ThOBr2 [P21/m] was studied in DFT (r2SCAN), where its atomic volume equals 27 Å3/atom.
Ag3SbI6 [R3] was studied in r2SCAN+rVV10, where its atomic volume equals 37 Å3/atom.
PbCdS2 [R-3m] was studied in DFT (r2SCAN), where its atomic volume equals 23 Å3/atom.
monoclinic Ga2Si2O7 [C2/m] was studied in DFT (r2SCAN), where its atomic volume equals 10 Å3/atom.
Within DFT (r2SCAN), monoclinic Ho3SbO3 [C2/m] is found to have an atomic volume of 18 Å3/atom. Measurements on it find a volume of 18.28 Å³/atom (293 K, diffraction).
Within DFT (PBEsol), tetragonal LiPtCu2 [P4/mmm] is found to have an atomic volume of 12 Å3/atom.
trigonal TlHg2SbF6 [P-31m] was studied in r2SCAN+rVV10, where its atomic volume equals 20 Å3/atom.
Within DFT (r2SCAN), tetragonal BaSrTiO4 [I4mm] is found to have an atomic volume of 14 Å3/atom.
monoclinic Tl5O2Br [P2_1/m] (treated as non-magnetic) was studied in r2SCAN+rVV10, where its atomic volume equals 25 Å3/atom.
Within r2SCAN+rVV10, tetragonal ZnSnTe5 [I-4] is found to have an atomic volume of 33 Å3/atom.
Within hybrid DFT (HSE06), CuZn2GaTe4 [I-42m] is found to have an atomic volume of 28 Å3/atom.
tetragonal NiSn2 [I4/mcm] was studied in DFT (r2SCAN), where its atomic volume equals 19 Å3/atom.
trigonal Cu3AlO2 [P-3m1] was studied in rev-vdW-DF2, where its atomic volume equals 11 Å3/atom.
monoclinic TiRh5Ir4 [C2/m] was studied in DFT (r2SCAN), where its atomic volume equals 14 Å3/atom.
tetragonal ordered LiGe0.5Si0.5 [P4/mmm] was studied in DFT (PBE), where its atomic volume equals 15 Å3/atom.
Within hybrid DFT (HSE06), tetragonal Li2CdSiTe4 [P-42m] is found to have an atomic volume of 31 Å3/atom.
Within DFT (r2SCAN), Sc2ON [P4/mmm] is found to have an atomic volume of 11 Å3/atom.
monoclinic LaS2 was studied in r2SCAN+rVV10, where its atomic volume equals 23 Å3/atom. Experiment gives LaS2 (Pnma) a volume of 22.93 Å³/atom (diffraction).
Within DFT (r2SCAN), orthorhombic PbHg2F6 [Immm] is found to have an atomic volume of 15 Å3/atom.
Within r2SCAN+rVV10, trigonal GeIBr [P3m1] is found to have an atomic volume of 32 Å3/atom.
tetragonal Na4CuAu [I422] was studied in DFT (r2SCAN), where its atomic volume equals 24 Å3/atom.
alpha-SnSe [Pnma] was studied in rev-vdW-DF2, where its atomic volume equals 27 Å3/atom. Measurements on SnSe (Fm-3m) find a volume of 27.27 Å³/atom (diffraction).
Within DFT (r2SCAN), hexagonal ThAuAl [P-62m] is found to have an atomic volume of 23 Å3/atom.
rhombohedral LiAuF6 [R-3] was studied in DFT (r2SCAN), where its atomic volume equals 12 Å3/atom.
Within r2SCAN+rVV10, ZrSeS [P21/m] is found to have an atomic volume of 24 Å3/atom.
Within DFT (r2SCAN), monoclinic RbBiSbF7 [P2_1] is found to have an atomic volume of 18 Å3/atom.
rhombohedral CdIn4Sb4S [R3m] was studied in r2SCAN+rVV10, where its atomic volume equals 33 Å3/atom.
monoclinic CsIn(CO3)2 [C2/c] was studied in DFT (r2SCAN), where its atomic volume equals 14 Å3/atom.
tetragonal LiRhH2 [P4/mmm] was studied in DFT (r2SCAN), where its atomic volume equals 8 Å3/atom.
Within r2SCAN+rVV10, Ba2GaSbS5 [Pnma] is found to have an atomic volume of 27 Å3/atom.
orthorhombic Cd2AlSbSe2 [Pmn2_1] was studied in hybrid DFT (HSE06), where its atomic volume equals 29 Å3/atom.
Within r2SCAN+D4, hexagonal ArAs2 [P6_3/mmc] is found to have an atomic volume of 30 Å3/atom.